First-principles data

With PET-MAD-S 1.6 (machine-learned potential), we obtain for Ir2MoWO10 in Cm a volume of 13 Å³/atom.

Calculations on the (10-10) surface of PtAu in R-3m (6.5 Å film) with DFT-r2SCAN (remark: doubtful: it includes the strain energy of another functional's geometry) yield a surface energy of 1.4 J m⁻².

Experiment gives Ge (Fd-3m) a = 5.65 Å (diamond, 290 K). Calculations on Ge with DFT-PBE yield a unit-cell edge length a of 5.761 Å.

Calculations on SnC in Fm-3m with DFT-PBE yield a D(E) averaged from about 0.2 eV below to about 0.2 eV above E_F of 0.429 states/eV per atom and an average band velocity magnitude at E_F of 6.363 10⁵ m/s.

Calculations on C incorporated on the N sublattice (C_N) in MoN in P63/mmc (1/16 substitution) with DFT-PBEsol yield a substitutional energy of 0.6 eV.

With DFT-PBE, we obtain for a neutral N interstitial defect (N_i) in In2GaTe3 in P-3m1 (24-atom simulation cell, with respect to the elemental phases) an E_f of 1.9 eV.

With DFT-PBEsol, we obtain for a neutral vacancy on the O sublattice (V_O) (4-fold site) in ScBiO2S in P-6m2 (cell size N_atoms = 30) a calculated largest spacing between adjacent energy levels near the Fermi level of 0.825 eV and a calculated HOMO-LUMO gap of 0.825 eV.

With DFT-PBEsol, we obtain for a neutral O vacancy (next to 1 Ge) in Hf2GeSiO8 in I-4m2 (36-atom cell) a largest displacement of a host atom of 0.433 Å.

Calculations on a sheet of Ga6Te2SeS3 with DFT-PBE yield an average distance from each atom to its closest neighbor of 2.478 Å, a geometric thickness (center to center of the outermost atoms) of 4.890 Å, a unit-cell edge length a of 6.650 Å, an average distance between Se and its 3 nearest neighbours of 2.465 Å and an average distance between Te and its 3 nearest neighbours of 2.645 Å.

Calculations on a (10-10)-oriented surface of hexagonal ZnS (thickness t = 13.3 Å) with PET-OMat-S (machine-learned potential) yield a surface energy of 0.4 J m⁻².

With DFT-r2SCAN, we obtain for Cd substituting for Li in LiSrTiH6 in F-43m (1 in 4) a M_tot per cell of 5 μ_B and a maximum local spin moment of 0.693 μ_B.

With DFT-PBE, we obtain for the (11-20) surface of Mg3ZnO4 in R-3m (6.0 Å film) an electron affinity χ of 3.4 eV.

With DFT-r2SCAN, we obtain for a (11-20)-oriented surface of AlB2-type YB2 (thickness t = 6.5 Å) an average distance from each atom to its closest neighbor of 1.923 Å, a separation of the film's two opposite outermost atomic planes of 5.594 Å and a min. internuclear distance of 1.573 Å.

In the lab, GaSe (P63/mmc) shows a smallest direct gap of 1.97 eV (powder, diffuse reflectance). Calculations on β-GaSe with HSE06@PBE yield a calculated smallest direct gap of 1.596 eV.

Calculations on Na8Tl2Cl7FBr2 in Pm with PET-MAD-S 1.6 (machine-learned potential) yield an enthalpy of formation of -1.9 eV atom⁻¹.

Calculations on a neutral C vacancy (site 1 of 3) in GeSi3C3Sn in P3m1 (32-atom cell, from the pure elements) with DFT-PBEsol (remark: doubtful: it includes the strain energy of another functional's geometry) yield an E_f of 2.6 eV.

Calculations on a neutral vacancy on the Ga sublattice (V_Ga) in InGaAl2O6 in R3 (cell size N_atoms = 40) with DFT-PBEsol yield a M_tot per cell of 3 μ_B and a maximum local spin moment of 0.347 μ_B.

Calculations on a neutral Al vacancy (site 3 of 3) in GaAlN2 in P3m1 (48-atom cell) with DFT-PBE yield an avg. 1NN radial relaxation around the defect (+ outward, − inward) of 0.234 Å and a largest displacement of a host atom of 0.252 Å.

With MACE-MPA-0+D3(BJ) (machine-learned potential), we obtain for Y4CaCdSe8 in F-43m a bulk modulus of 47 GPa.

Calculations on a (11-20)-oriented surface of NiTeSe in P3m1 (thickness t = 5.6 Å) with DFT-PBEsol yield an average distance from each atom to its closest neighbor of 2.358 Å, a separation of the film's two opposite outermost atomic planes of 3.754 Å and a min. internuclear distance of 2.293 Å.

With PBE0@PBE, we obtain for Sn2S3Se in Cm a calculated band-gap energy of 2.4 eV.

Calculations on LuInGaAlO6 in Cm with SevenNet-0 (machine-learned potential) yield a volume of 12 Å³/atom.

With PET-MAD-S 1.6 (machine-learned potential), we obtain for a (100)-oriented surface of Al2Cu in C2/m (thickness t = 8.0 Å) a surface energy of 1.3 J m⁻².

Calculations on K4I2BrCl in I4/mmm with DFT-PBEsol (remark: doubtful: the cell and its end members may not have kept one structure) yield a ΔE_mix vs. Im-3m K4Br3Cl and Im-3m K4I3Cl of 10.03 meV per atom.

Calculations on a (010)-oriented surface of Ge3STe2 in Cm (thickness t = 4.0 Å) with HSE06@PBE yield an ionisation energy of 4.9 eV.

Calculations on W incorporated on the Ta sublattice (W_Ta) in TaPbSe2 in P-6m2 (11.1% W doping) with DFT-PBEsol (remark: doubtful) yield a D(E) averaged from about 0.4 eV below to about 0.4 eV above E_F of 0.317 states/eV per atom.

Calculations on Os3RuP8 in C2/m with DFT-PBE (remark: doubtful: it includes the strain energy of another functional's geometry) yield a ΔE_mix vs. Pnnm RuP2 and Pnnm OsP2 of -1.125 meV per atom.

With r2SCAN+D3(BJ), we obtain for a sheet of GaTeCl in Pnnm (1 layer) an enthalpy of formation of -0.8 eV atom⁻¹.

Calculations on the (111) surface of Ag3Pd in Pm-3m (4.7 Å film) with DFT-PBE yield a surface energy of 0.9 J m⁻².

With DFT-HSE06, we obtain for Mn incorporated on the Ga sublattice (Mn_Ga) (site 2 of 2) in YGa2N3 in P3m1 (1/8 substitution) a calculated largest spacing between adjacent energy levels near the Fermi level of 0.843 eV, a calculated HOMO-LUMO gap of 0.000 eV, a M_tot per cell of 4 μ_B and a maximum local spin moment of 3.482 μ_B.

Calculations on a (110)-oriented surface of La3PTe2 in I4/mmm (thickness t = 9.5 Å) with DFT-PBEsol yield a calculated band-gap energy of 0.0 eV.

With DFT-r2SCAN, we obtain for GaAl3As3Bi in R3m a unit-cell edge length a of 4.127 Å and a unit cell dimension c of 40.60 Å.